We ran r²SCAN+D3(BJ) on SrYAl3Ga (R3m) and found that its density of states within about 0.4 eV of the Fermi energy is 0.479 states/eV per atom and its ΔE_mix vs. F-43m SrYAl4 and F-43m SrYGa4 is -8.108 meV per atom.
When RuNiAg2 (Fm-3m) is calculated with PET-OMat-S (machine-learned potential) (remark: without LO-TO splitting), the top zone-centre optical mode is 195 cm^-1.
We ran DFT-PBEsol on Ca2PtCu3 (R-3m) and found that its ρλ figure of merit for basal-plane transport is 15.77 10⁻¹⁶ Ω m², its ρ_0 × λ (∥ c) is 18.39 10⁻¹⁶ Ω m², its isotropic Poisson ratio (VRH) is 0.340, its longitudinal sound speed in the polycrystalline material is 4.263 km s⁻¹, its polycrystalline shear wave velocity is 2.100 km s⁻¹ and its Debye temperature Θ_D from the average sound velocity is 274.0 K.
We ran DFT-PBEsol on Ti4LiCu (Cmmm) and found that its Debye temperature Θ_D from the average sound velocity is 397.3 K.
When HfZr2Cu (P4/mmm) is calculated with optB88-vdW, the calculated energy band gap is 0.00 eV.
We ran BLYP on Cs3In2I5 (C2/m) and found that its calculated energy band gap is 2.59 eV.
When Y2InS (R-3m) is calculated with DFT-r2SCAN, the ρ_0 × λ (∥ c) is 23.92 10⁻¹⁶ Ω m².
When ReTe2 (P6_3/mmc) is calculated with optB88-vdW (remark: without LO-TO splitting), the top zone-centre optical mode is 214 cm^-1.
We ran DFT-PBEsol on KPS2 (P-3m1) and found that its elastic constant C13 is 28.41 GPa, its elastic constant C33 is 102.7 GPa, its elastic constant C44 is 29.85 GPa, its optical transition energy (median) is 3.137 eV, its isotropic Poisson ratio (VRH) is 0.236 and its longitudinal sound speed in the polycrystalline material is 6.020 km s⁻¹.
We ran DFT-r2SCAN on PtAuSn4 (P4/mmm) and found that its basal-plane ρ_e-ph at 300 K is 24.15 uOhm cm, its c-axis electron-phonon resistivity at 300 K is 18.41 uOhm cm, its electron-phonon mass enhancement parameter λ is 0.643 and its mean free path l_e of conduction electrons at 300 K is 6.829 nm.
We ran r²SCAN+rVV10 on CuAuAl2S4 (I-4) and found that its calculated energy band gap is 1.67 eV.
We ran DFT-PBEsol on BaAu2SiSe4 (I222) and found that its m_e* is 0.25 m₀.
We ran DFT-HSE06 on Na2CdCl2Br2 (I4/mmm) and found that its calculated direct band gap is 3.957 eV and its harmonic mean of the directional hole effective masses is 1.534 m₀.
When YbIn2Sb2 (P-3m1) is calculated with rVV10 (remark: doubtful: it relaxed to a cell whose proportions differ from the given one's by over 8%), the density of states within about 0.2 eV of the Fermi energy is 0.595 states/eV per atom.
When ordered SrRu2SiAs0.5P0.5 (Amm2) (uniaxially strained by -2% along [010]) is calculated with DFT-r2SCAN, the density of states within about 0.2 eV of the Fermi energy is 0.448 states/eV per atom, the E_strain is 5.964 meV per atom and the applied uniaxial stress (σ > 0 for tension) is -5.049 GPa.
When Mg3Au4Al (P4/mmm) is calculated with DFT-PBEsol, the formation energy from the elements is -0.54 eV per atom.
We ran r²SCAN+D3(BJ) on Ti3S3Se2Te (R3) and found that its lowest ω_opt(Γ) (< 0 if imaginary) is 102.8 cm^-1.
When Ba3SrCa2S6 (Cm) is calculated with DFT-r2SCAN, the volume per atom is 28.7 Å³/atom.
When BaIn2Ga2 (I4/mmm) is calculated with DFT-HSE06, the volume per atom is 26.1 Å³/atom.
We ran DFT-HSE06 on ScCu5 (F-43m) and found that its volume per atom is 13.7 Å³/atom.
We ran HSE06+D3 on H5NBr2 (Imm2) (pressure: 2 GPa) and found that its calculated direct band gap is 5.968 eV.
We ran PBEsol+DMFT on LaCo2Si2 (Fmmm) and found that its maximum PM-phase persistent d-shell moment is 0.192 μB, its largest instantaneous d-electron local moment is 1.396 μB and its quasiparticle mass renormalization is 1.279.
When hexagonal Mg3BN3 ((0001) biaxial strain, ε = +1.5%) is calculated with DFT-PBEsol, the lowest ω_opt(Γ) (< 0 if imaginary) is 47.52 cm^-1.
Measurements on unstrained Cu2ZnGeS4 (stannite, I-42m) find a band gap of 2.25 eV (300 K, direct). We ran HISS on stannite Cu2ZnGeS4 (cell parameters taken from Cu2ZnSnS4) and found that its calculated energy band gap is 1.89 eV.
We ran SevenNet-l3i5 (machine-learned potential) on Nb2RuMo4 (R3m) (remark: without LO-TO splitting) and found that its top zone-centre optical mode is 221 cm^-1.
We ran DFT-HSE06 on ordered CdS0.2Se0.8 (I-4) and found that its calculated energy band gap is 1.58 eV.
In experiments on unstrained Ti2Ni (Fd-3m), the volume is 15.11 Å³/atom (diffraction). We ran PET-OMAD-S (machine-learned potential) on Ti2Ni (I4/mmm) (+2.4% biaxial strain in the (001) plane) and found that its volume per atom is 14.3 Å³/atom.
We ran DFT-PBEsol on MgPb3Se3Te (R3m) and found that its static ε_r is 25.0.
When TiAuZnSn (Pmmm) is calculated with vdW-DF (remark: without LO-TO splitting), the top zone-centre optical mode is 231 cm^-1.
When Zr4InB2Se (P-6m2) is calculated with DFT (LDA), the formation energy from the elements is -0.80 eV per atom.
When YAgF4 (P4/mmm) is calculated with DFT-PBEsol, the B_0 is 88 GPa.
When Zr2NS (P6_3/mmc) is calculated with DFT-HSE06, the calculated energy band gap is 0.00 eV.